Simulation summary

With MACE-MPA-0 (machine-learned potential), we obtain for Ag2CdGeSeSTe2 [Cm] a volume of 29.3 Å³ per atom.

Calculations on L12 PtPd3 with optB86b-vdW yield a volume of 15.0 Å³ per atom.

With r2SCAN+rVV10, we obtain for CdNiC2O6 [No. 148] (under biaxial strain of +1% in the (0001) plane) a volume of 10.1 Å³ per atom.

Calculations on monoclinic barium carbonate with DFT-r2SCAN yield a volume of 15.6 Å³ per atom. As measured, BaCO3 (Pnma) has a volume of 15.19 Å³/atom (diffraction).

With DFT-HSE06, we obtain for AgGa3As2Te2 [No. 115] a volume of 26.7 Å³ per atom.

With DFT-r2SCAN, we obtain for MgIn3 [Fmmm] a volume of 24.3 Å³ per atom.

With DFT-HSE06, we obtain for Cu3SbS4 [P-43m] (-1.2% uniaxial strain along [111]) a volume of 19.5 Å³ per atom. Measurements on unstrained Cu3SbS4 (I-42m) find a volume of 19.49 Å³/atom (diffraction).

Calculations on InGa3N3As [Cm] (+3% biaxial strain in the (010) plane) with DFT-PBEsol yield a volume of 15.2 Å³ per atom.